Simulation summary

compound, space group, case, lab value, functional, formation enthalpy [eV atom⁻¹]
copper iridium oxide Cu2IrO3, C2/m, -, -, r2SCAN, -0.6
strontium calcium vanadium oxide Sr3Ca2V3O13, P-1, -, -, r2SCAN+U, -3.0
InMg13Te7Se7, R3, -, -, HSEsol, -1.1
sodium yttrium bromide NaYBr4, P2/c, -, -, r2SCAN, -2.0
HfTiO4, Cmmm, -, "HfTiO4 (orthorhombic alpha-PbO2 type, disordered, Pbcn): formation enthalpy -2034 kJ/mol (powder, 298 K, oxide-melt solution calorimetry with tabulated oxide enthalpies)", r2SCAN, -3.5
SnSeS, Pmn21, -, -, r2SCAN, -0.5
As2Se2S, C2/m, -, -, r2SCAN+rVV10, -0.1
Zr3SeS, P4/nmm, -, -, r2SCAN+D4, -1.3
cesium platinum gallium germanide CsPtGa4Ge2, P4/mmm, -, -, r2SCAN, -0.3
Ba2Mg2Bi3, C2/m, -, -, r2SCAN+rVV10, -0.9
TaRe intermetallic, Pm-3m, -, -, r2SCAN+rVV10, -0.5
Nb4Bi3Na8SbO24, R3, -, -, r2SCAN, -2.0
thallium silver fluoride TlAgF2, Pnma, spin-unpolarized, -, r2SCAN, -1.5
cesium magnesium arsenide CsMgAs, P4/nmm, -, -, r2SCAN, -0.8
Ba2NiF6, P-3m1, -, -, r2SCAN+U+rVV10, -3.6
ordered Mg0.2Hg0.4Cd0.4Te, I-4m2, -, -, r2SCAN+rVV10, -0.5
BiSn2Pt3Zr2Lu, Imm2, -, -, r2SCAN, -1.1
Cs2CuNbTe4, Fddd, -, -, r2SCAN+rVV10, -0.8
Y7CdGa16 intermetallic, P6/mmm, -, -, r2SCAN, -0.6
potassium magnesium palladium sulfide K2MgPd3S2, P-3m1, -, -, r2SCAN, -0.7
Na4RuH6, P4/mnc, -, -, r2SCAN+rVV10, -0.3
ordered Sr0.5Ca1.5Ge0.5Si0.5, Pmn21, -, -, HSE06, -0.6
cobalt platinum boride Co2Pt6B, Fm-3m, -, -, r2SCAN, -0.1
zirconium zinc silicide Zr2ZnSi2, Pmmn, -, -, r2SCAN, -0.6
PtRuP8F24, Amm2, -, -, HSE06+D3, -2.4
tantalum palladium gallium carbide Ta3PdGa2C, Fd-3m, -, -, r2SCAN, -0.6
cesium copper gold phosphide CsCu5AuP2, P3m1, -, -, r2SCAN, -0.1
platinum aluminum fluoride PtAl7F24, P-1, -, -, r2SCAN0, -3.6
OsSi2P4, Pc, -, -, r2SCAN, -0.4
copper scandium telluride Cu4Sc3Te6, C2/m, -, -, r2SCAN+rVV10, -0.7
HfSbN, R-3m, -, -, r2SCAN, -1.1
indium aluminum selenide InAlSe3, P61, -, -, r2SCAN+rVV10, -0.8